First-principles data

| Formula | Space group | Case | Functional | Result | expt. |
|---|---|---|---|---|---|
| BSc₃Te | Pm3̄m, No. 221 | - | GGA-PBE | density 4.51 g/cm³; energy above competing phases 163 meV/atom; cohesive energy 4.79 eV/atom; states at Fermi level 0.72 per eV per atom | - |
| Br₂F₂Ru | Cmmm, No. 65 | - | r2SCAN+rVV10 | calculated least direct gap 1.19 eV | - |
| C₃ClN | P2₁/m, No. 11 | - | r2SCAN+D4 | density 1.62 g/cm³; energy above competing phases 759 meV/atom | - |
| CHgZr₂ | P6₃/mmc, No. 194 | - | r²SCAN | net moment 0.00 μB per atom | - |
| NaPd2AlO6 | P-31m | along: 0 0 1 | r2SCAN+rVV10 | ideal tensile strength 7.0 GPa; tensile strain at the peak stress 44 % | - |
| RbAuCl2 | I-42m | - | r2SCAN+rVV10 | volume 28.9 Å³ per atom | - |
| Br₈Ga₂Pd | C2/m, No. 12 | - | r2SCAN+rVV10 | volume 31.0 Å³ per atom | volume 33.46 Å³/atom (diffraction) |
| La2H3Se | P-3m1 | - | r²SCAN | energy of formation -1.18 eV per atom | - |
| Sr3NiH2O3 | Pmm2 | - | r²SCAN | volume 13.8 Å³ per atom | - |
| GdPt₂Si₂ | I4/mmm, No. 139 | - | r²SCAN | net moment 0.00 μB per atom | - |
| BaCF₂MnO₃ | P6₃/m, No. 176 | - | r²SCAN | net moment 0.00 μB per atom | - |
| F₈HfHgNa₂ | I4̄, No. 82 | - | r²SCAN | net moment 0.00 μB per atom | - |
| As₂PSi₃ | P2/m, No. 10 | - | r²SCAN | volume 27.6 Å³ per atom | - |
| FeMoNaO₅ | C2/c, No. 15 | - | r²SCAN | largest atomic moment 3.61 μB; magnetisation 0.00 T; lead of parallel spins over the best other order -254 meV per magnetic atom | - |
| Nb₂Pb₁₅Se₃ | P6̄m2, No. 187 | - | r²SCAN | density 10.27 g/cm³; energy above competing phases 17 meV/atom; cohesive energy 3.38 eV/atom; states at Fermi level 0.46 per eV per atom | - |
| beta-BaF₆Zr | - | - | r²SCAN | density 4.74 g/cm³; energy above competing phases 9 meV/atom; cohesive energy 5.77 eV/atom | - |